Within DFT (PBE), SrI₂ (Fm3̄m, No. 225) is found to have a volume of 43.4 Å³ per atom. Measurements on SrI2 (Pbca) find a volume of 41.18 Å³/atom (diffraction). tetradymite-type Sb2SeTe2 (R-3m) (+1.5% uniaxial strain along [11-20]) was studied in SevenNet-0+D3(BJ) (machine-learned potential), where its energy relative to the unstrained cell equals 0.719 meV/atom and its uniaxial stress, positive in tension equals 0.518 GPa. Within DFT (PBE), CsCl-type NiAl is found to have a lattice constant a of 2.894 Å, a density of 5.871 g/cm³, a mean distance to the nearest neighbour of 2.506 Å, a shortest distance from Ni to its first shell of neighbours of 2.506 Å and a longest distance from Ni to its first shell of neighbours of 2.506 Å. In experiments on it, a = 2.88 Å and the density is 5.9 g/cm³ (B2). Ba₄CrMo₂O₁₂ (R3̄m, No. 166) was studied in PBE+U, where its formation energy equals -2.69 eV per atom. ScTaO₄ (Pnc2, No. 30) (+1.6% [001] uniaxial strain) was studied in HSE06+D3(BJ), where its computed smallest direct gap equals 5.201 eV. In₇CCl₁₂ (R3̄, No. 148) was studied in DFT (PBE), where its density of states within about 0.4 eV of the Fermi level equals 0.180 states/eV per atom. Within DFT (PBE), Sr₂TiNbO₆ (P4/mmm, No. 123) (+1.6% [100] uniaxial strain) is found to have a lattice constant c of 7.979 Å, a density of 5.273 g/cm³, a mean distance to the nearest neighbour of 2.149 Å, a shortest distance from Ti to its first shell of neighbours of 1.986 Å, a longest distance from Ti to its first shell of neighbours of 2.036 Å and a mean transverse strain of -0.338 %. Cu3Au-type PtNi₃ was studied in DFT (r2SCAN), where its volume equals 11.9 Å³ per atom. Within DFT (PBEsol), InGa₃O₆ (R3̄, No. 148) (R3̄-ordered, unlike-pair fraction 50%) is found to have an energy relative to the R3 order of 8.909 meV/atom. Within DFT (r2SCAN), InSbSTe₂ (R3m, No. 160) is found to have a computed band gap of 0.35 eV. Ga₄P₃As (Amm2, No. 38) (at a pressure of 6 GPa) was studied in PBE0@PBE, where its computed smallest direct gap equals 2.743 eV. A sheet of BiSb3Se6 was studied in HSE06@PBE, where its ionization energy equals 5.62 eV. GaAl5As6 (P3m1) was studied in DFT (PBE), where its electron effective mass equals 0.09 electron masses. Within DFT-LDA, AlIn₃O₆ (R3, No. 146) (same cell size and shape as ScIn₃O₆) is found to have a mean distance to the nearest neighbour of 2.034 Å and a mean distance from the Al site to its 6 nearest neighbours of 1.988 Å. Within PET-OMAD-S (machine-learned potential), GaY₂N₃ (P3m1, No. 156) is found to have an elastic constant C44 of 22.89 GPa. Within SevenNet-l3i5 (machine-learned potential), AgIn (Pm, No. 6) (under biaxial strain of -1.6% in the (001) plane) is found to have an energy relative to the unstrained cell of 1.241 meV/atom and a mean in-plane stress, positive in tension of -0.575 GPa.